Simulation summary

CaRh2GaSi (I4mm) | SevenNet-l3i5 (machine-learned potential) (remark: without LO-TO splitting) | highest zone-center phonon frequency: 351 cm⁻¹
Zr2VS4Te2 (Cm), neutral interstitial lithium atom, vs. pure elements, 27 atoms/cell | r2SCAN+D3(BJ) | formation energy: -2.58 eV
Ti3Zn2Ga (P4/mmm), (101) surface, 8.1 Å film | r2SCAN | calculated band gap: 0.00 eV
L12-ordered AgCu3 | r2SCAN+rVV10 | density of states within about 0.2 eV of the Fermi level: 0.297 states/eV per atom
HfTi2Al2, (100)-oriented slab, around 7 Å in thickness, indices relative to the ordered structure's axes, outermost Al exchanged for Mg | HSE12s | calculated band gap: 0.00 eV
Y2IrPdC (P4/mmm), neutral iridium vacancy, simulation box of 40 atoms | PBEsol | density of states within about 0.4 eV of the Fermi level: 0.437 states/eV per atom
Hf3PtS8 (P2/m), free-standing 2D crystal, 2-layer | TASK | electron affinity: 4.96 eV
Zr2MoRh (P4/mmm) | r2SCAN+D3(BJ)-ATM+SOC | density of states within about 0.4 eV of the Fermi level: 0.778 states/eV per atom
delafossite silver indium oxide, gold substituting for indium, on 1 of 7 sublattice sites | vdW-DF-cx | net spin moment of the cell: 1.926 μB | largest spin moment on one atom: 0.732 μB
SrTaNO2 (Pmc2_1) | r2SCAN | shear modulus (Hill average): 97.67 GPa | Young's modulus (Hill average): 245.1 GPa | Poisson's ratio (Hill average): 0.255 | longitudinal speed of sound in a polycrystal: 6.146 km/s | transverse speed of sound in a polycrystal: 3.526 km/s | elastic Debye temperature: 492.2 K
Ta2Mn3Si (P6_3/mmc) | PET-OMat-S (machine-learned potential) | lowest optical phonon at the zone centre (negative if imaginary): 75.46 cm⁻¹
TaRu2(001) surface (I4_1/amd), 6.0-Å-thick slab | r2SCAN+SOC (remark: doubtful: it includes the strain energy of another functional's geometry) | surface energy: 2.93 J/m²
Co2Cu3Al2 (R3m) | EAM (force field) (remark: without LO-TO splitting) | highest zone-center phonon frequency: 289 cm⁻¹
WTiSiGe3(100) surface (C2), 10.5-Å-thick slab | r2SCAN | surface energy: 1.47 J/m²
La3Ag4Sn2Ge2(110) surface (C2/m), 6.5-Å-thick slab | HSEsol | density of states within about 0.2 eV of the Fermi level: 0.578 states/eV per atom
cubic potassium tantalate | PBEsol | shear modulus (Hill average): 128.4 GPa | Young's modulus (Hill average): 318.0 GPa | elastic constant C11: 455.6 GPa | elastic constant C12: 75.89 GPa | elastic constant C44: 98.37 GPa | Poisson's ratio (Hill average): 0.238 [measured: shear modulus = 124 GPa, Young's modulus = 316 GPa, C11 = 434.4 GPa (cubic perovskite, single crystal, Brillouin scattering), C12 = 102.7 GPa (cubic perovskite, single crystal, Brillouin scattering), C44 = 99 GPa (cubic perovskite, single crystal, Brillouin scattering), Poisson's ratio = 0.27]